When a sheet of GeSb2Te4 (two layers, turned 180°, Te over Sb) is calculated with rev-vdW-DF2, the lattice constant a is 4.244 Å, the mean distance to the nearest neighbour is 2.984 Å, the height between the outermost atoms is 25.18 Å and the spacing of the two layers' centres is 14.07 Å. Experimentally, SiS2 (Ibam) has a = 5.564 Å (structure determination, on the paper's own axes) and a density of 2.02 g/cm³ (orthorhombic). We ran r2SCAN+D3(BJ) on orthorhombic SiS<sub>2</sub> and found that its lattice constant a is 5.489 Å, its lattice constant b is 9.575 Å, its lattice constant c is 5.512 Å, its density is 2.114 g/cm³, its mean distance to the nearest neighbour is 2.128 Å and its mean distance from S to its 2 nearest neighbours is 2.128 Å. When AgGaO<sub>2</sub> (P3m1, trigonal) is calculated with DFT (LDA), the lattice constant a is 3.096 Å, the lattice constant c is 6.116 Å, the density is 6.857 g/cm³, the mean distance to the nearest neighbour is 1.917 Å and the mean distance from Ag to its 4 nearest neighbours is 2.256 Å. We ran PBE+D3(BJ) on a nanosheet of ordered In<sub>0.5</sub>Ga<sub>0.5</sub>Se (180°-twisted bilayer, Se-on-In stacking) and found that its lattice constant a is 3.890 Å, its mean distance to the nearest neighbour is 2.571 Å, its height between the outermost atoms is 13.33 Å and its spacing of the two layers' centres is 8.210 Å. We ran rev-vdW-DF2 on SnGe<sub>3</sub>S<sub>2</sub>Se<sub>2</sub> (Pm, monoclinic) and found that its lattice constant a is 4.343 Å, its lattice constant b is 3.871 Å, its lattice constant c is 11.04 Å, its density is 5.000 g/cm³, its mean distance to the nearest neighbour is 2.508 Å and its β of the conventional cell is 90.42 °. When a sheet of ZrSSe is calculated with PBE+D3(BJ), the lattice constant a is 3.696 Å, the mean distance to the nearest neighbour is 2.600 Å and the height between the outermost atoms is 3.048 Å. In the lab, Nb3Pt (Pm-3n) shows a = 5.155 Å and a density of 11.5 g/cm³. When A15 Nb3Pt (Pm-3n) is calculated with DFT (r2SCAN), the lattice constant a is 5.169 Å, the density is 11.40 g/cm³, the mean distance to the nearest neighbour is 2.661 Å and the mean distance from Pt to its 12 nearest neighbours is 2.889 Å. When PbSiC2 (P63mc) is calculated with DFT (PBE), the lattice constant a is 3.407 Å, the lattice constant c is 11.41 Å, the density is 7.506 g/cm³, the mean distance to the nearest neighbour is 1.988 Å and the mean distance from Si to its 4 nearest neighbours is 1.997 Å. We ran PBE+D3(BJ) on a nanosheet of SnS<sub>2</sub> (parallel bilayer, S-on-Sn stacking) and found that its lattice constant a is 3.659 Å, its mean distance to the nearest neighbour is 2.579 Å, its height between the outermost atoms is 8.902 Å and its spacing of the two layers' centres is 5.941 Å. When In<sub>2</sub>NSb (P-4m2, tetragonal) is calculated with DFT (PBEsol), the lattice constant a is 3.895 Å, the lattice constant c is 6.237 Å, the density is 6.414 g/cm³, the mean distance to the nearest neighbour is 2.376 Å and the mean distance from Sb to its 4 nearest neighbours is 2.815 Å. Experimentally, LiNbO3 (R3c) has a = 5.147, c = 13.856 Å (stoichiometric) and a density of 4.63 g/cm³ (single crystal). When ferroelectric LiNbO3 (R3c) is calculated with DFT (PBEsol), the lattice constant a is 5.133 Å, the lattice constant c is 13.81 Å, the density is 4.673 g/cm³, the mean distance to the nearest neighbour is 1.917 Å and the mean distance from Nb to its 6 nearest neighbours is 1.997 Å. We ran DFT (PBE) on Li2TaNbO6 (R3) and found that its lattice constant a is 5.187 Å, its lattice constant c is 13.96 Å, its density is 5.879 g/cm³, its mean distance to the nearest neighbour is 1.940 Å and its mean distance from Li to its 6 nearest neighbours is 2.178 Å.